hcp Ru (P63/mmc); r2SCAN; V/N 13.5 Å3/atom [lab value: volume 13.57 Å³/atom (diffraction)]
cubic MgPdZn2 (Fm-3m, no. 225); PET-OMat-S (machine-learned potential); V/N 15.4 Å3/atom
HfZr2VN4 (Pmm2), -2.4% uniaxial strain along [010]; PET-OMat-S (machine-learned potential); V/N 11.2 Å3/atom
TiSiO4 (F-43m), at 6 GPa; MACE-MPA-0+D3(BJ) (machine-learned potential); V/N 19.7 Å3/atom
tetragonal Ba3HfTi2O9 (P4mm, no. 99); MACE-MPA-0 (machine-learned potential); V/N 13.8 Å3/atom
rhombohedral ScZnInO4 (R3m, no. 160); rev-vdW-DF2; V/N 13.0 Å3/atom
monoclinic NaCrNbO5 (C2/c, no. 15); PBE+U; V/N 13.8 Å3/atom
K4ZnCSe (R3m), -1% biaxial strain in the (0001) plane; LDA; V/N 27.9 Å3/atom